Computed values

When CaLaNiFeO6 (Pc) is calculated with HSE06 hybrid DFT, the NN exchange parameter J_NN from HSE06 (AFM > 0, FM < 0) is -27.1 meV. When KNa2Bi intermetallic (Fm-3m) is calculated with r2SCAN+rVV10, the formation energy with respect to competing phases is -19 meV atom⁻¹. We ran r2SCAN+rVV10 on POCl2F (C2/m) and found that its calculated density is 2.11 g cm⁻³, its formation energy with respect to competing phases is 28 meV atom⁻¹ and its cohesive energy (E_coh) is 3.69 eV/atom. We ran DFT (PBE) on tetragonal potassium niobium oxide (lattice: 3.9809) and found that its lowest polar frequency in PBE is -179 cm⁻¹, negative if imaginary, its depth of the deepest polar well in PBE is 21.8 meV per formula unit, its polarisation at the well's bottom in PBE is 42.2 μC/cm² and its polar mode's effective charge in PBE is 11.81 e. We ran HSE06's form, relaxed on nitrogen-site oxygen (O_N) in w-aluminum nitride and found that its donor ionization energy E_C − E_D (hybrid DFT, relaxed geometry) is 0.72 eV, its hybrid-functional acceptor charge transition level above the valence band edge at the hybrid-relaxed geometry is 5.68 eV and its distance of the defect's deepest level from the nearer of the VBM and CBM (hybrid DFT, relaxed geometry) is 0.72 eV. When white tin (tin) is calculated with DFT-LDA, the Coulomb parameter μ is 0.22, the renormalised Coulomb pseudopotential (phonon energy 25 meV) is 0.09 and the spin-fluctuation repulsion parameter μₛ is 0.05. When wurtzite zinc sulphide is calculated with PBE+D3, the energy of the magnesium compound's zinc blende above its rock salt in PBE+D3 is 203 meV per formula unit and the energy of the host's rock salt above its zinc blende in PBE+D3 is 501 meV per formula unit. When fcc metallic lead is calculated with DFT-LDA, the Coulomb parameter μ is 0.21, the renormalised Coulomb pseudopotential (phonon energy 25 meV) is 0.09 and the spin-fluctuation repulsion parameter μₛ is 0.05. We ran the equilibrium of acceptors and holes on sphalerite zinc(II) selenide (density: 18, kelvin: 300, masses: electron 0.13 hole 1.97) and found that its Fermi level position above the valence band edge at 300 K is 0.16 eV and its percentage of dopant charge neutralized by native defects is 0.0 %. We ran DD-RSH-CAM with spin-orbit coupling on ordered Mg0.5Zn0.5O (P3m1) and found that its calculated band gap is 5.43 eV. In the lab, Mg0.5Zn0.5O (alloy) shows a band gap of 4.5 eV (film). We ran r2SCAN+rVV10 on PSCl2F (Pnma) and found that its V/N is 24.6 Å³/atom. We ran a simulation of the tandem cell on ordered In0.75Ga0.25P (P-43m) (thickness: 1500, lifetime: 10) and found that its top sub-cell FF is 86 %. When rhombohedral cesium germanium trichloride is calculated with r2SCAN meta-GGA, the a_cubic (r2SCAN) is 5.277 angstrom, the ω of the softest polar phonon (r²SCAN) is -159 cm⁻¹, negative if imaginary, the r²SCAN energy gain of the most stable polar distortion is 163.8 meV per formula unit, the r2SCAN spontaneous polarization P_s at the energy minimum is 32.8 μC/cm2 and the polar-mode Z* (r2SCAN) is 7.13 e. We ran GW (G0W0@r2SCAN) on indium gallium phosphide (In2GaP3) (Imm2) (start: r²SCAN) and found that its calculated band gap is 1.66 eV. When triphylite (LFP) is calculated with r2SCAN meta-GGA, the total magnetic moment per atom is 0.00 μ_B/atom. In experiments on LiFePO4 (Pnma), the saturation moment per atom is 0.6286 μB (orthorhombic olivine, single crystal, in a saturating field, 5 K, pulsed-field magnetization). We ran QSGW with the vertex on zincite (zinc(II) oxide) and found that its vertex-corrected QSGW band gap is 4.05 eV and its E_g^dir (QSGW + vertex) is 4.05 eV. In experiments on it, the band gap is 3.2 eV (bulk) and the band gap is 3.37 eV (300 K). We ran r2SCAN meta-GGA on lithiophilite (LMP) and found that its total magnetic moment per atom is 0.00 μ_B/atom. When ordered Mg0.75Zn0.25O (I4/mmm) is calculated with r2SCAN meta-GGA, the total magnetic moment per atom is 0.00 μ_B/atom. We ran r2SCAN meta-GGA on TlPbBi2 intermetallic (P4/mmm) and found that its formation energy is 0.05 eV/atom. When europium(II) oxide (Fm-3m) is calculated with r2SCAN meta-GGA, the V/N is 16.1 Å³/atom. Experimentally, EuO (Fm-3m) has a volume of 17.01 Å³/atom (diffraction). When SrLaNiFeO6 (R3) is calculated with r2SCAN meta-GGA, the calculated density is 6.46 g cm⁻³, the formation energy with respect to competing phases is 0 meV atom⁻¹, the cohesive energy (E_coh) is 5.60 eV/atom and the total DOS at the Fermi energy is 0.02 per eV per atom. We ran r2SCAN meta-GGA on zinc beryllium telluride (Zn3BeTe4) (P-43m) and found that its total magnetic moment per atom is 0.00 μ_B/atom. We ran r2SCAN meta-GGA on lanthanum nickel manganite (Fm-3m) and found that its calculated density is 7.10 g cm⁻³, its formation energy with respect to competing phases is 29 meV atom⁻¹ and its cohesive energy (E_coh) is 6.09 eV/atom. We ran r2SCAN meta-GGA on β-gallium(III) oxide (C2/m) and found that its hole effective mass in the heaviest direction is 6.33 m_0, its hole density-of-states effective mass is 7.56 m_0, its energy separation between the highest and second-highest valence bands at the VBM k-point is 0.52 eV and its minimum splitting between the top two valence bands near the VBM is 0.18 eV. We ran FDTD on cubic SrVO3 (Pm-3m) (wavelength: 1064, diameter: 100, height: 30) and found that its normalised absorption cross-section σ_abs/σ_geo at 1064 nm is 0.32, its disk resonance wavelength λ_res is 1414 nm and its absorption efficiency of the disk at resonance is 4.96. When phosphorus oxyfluoride (P-3m1) is calculated with r2SCAN+rVV10, the calculated density is 2.48 g cm⁻³, the formation energy with respect to competing phases is -19 meV atom⁻¹ and the cohesive energy (E_coh) is 4.48 eV/atom. When POF3 (phase not stated) is measured, the density is 1.7 g/cm³ (at the melting point). We ran r2SCAN+U on rock-salt EuS (Fm-3m) (U: 6.6, valence: 2) and found that its top of the occupied 4f states (r2SCAN+U) is -0.9 eV and its energy position of the first unoccupied 4f state from r²SCAN+U is 10.8 eV. When sodium strontium molybdenum oxide (Na3SrMo4O12) (Im-3m) is calculated with r2SCAN meta-GGA, the total magnetic moment per atom is 0.04 μ_B/atom. We ran r2SCAN meta-GGA on magnesium zinc oxide (MgZn2O3) (Imm2) and found that its electron density-of-states effective mass is 0.27 m_0, its hole density-of-states effective mass is 2.70 m_0 and its static dielectric constant is 7.6. We ran PBEsol bands without spin on cubic strontium molybdate(IV) (wavelength: 1064) and found that its free-carrier plasma energy ħω_p from band-structure calculations is 5.52 eV, its plasma edge from the band structure is 2.40 eV, its band-structure ε_1 at 1064 nm is -18.4 and its imaginary relative permittivity ε″ at 1064 nm from band theory is 2.1. We ran r2SCAN meta-GGA on cubic gallium(III) phosphide and found that its total magnetic moment per atom is 0.00 μ_B/atom. We ran r2SCAN+rVV10 on tetrafluorosilane (I-43m) and found that its calculated density is 2.40 g cm⁻³, its formation energy with respect to competing phases is -3327 meV atom⁻¹ and its cohesive energy (E_coh) is 5.07 eV/atom. When it is measured, the density is 2.18 g/cm³.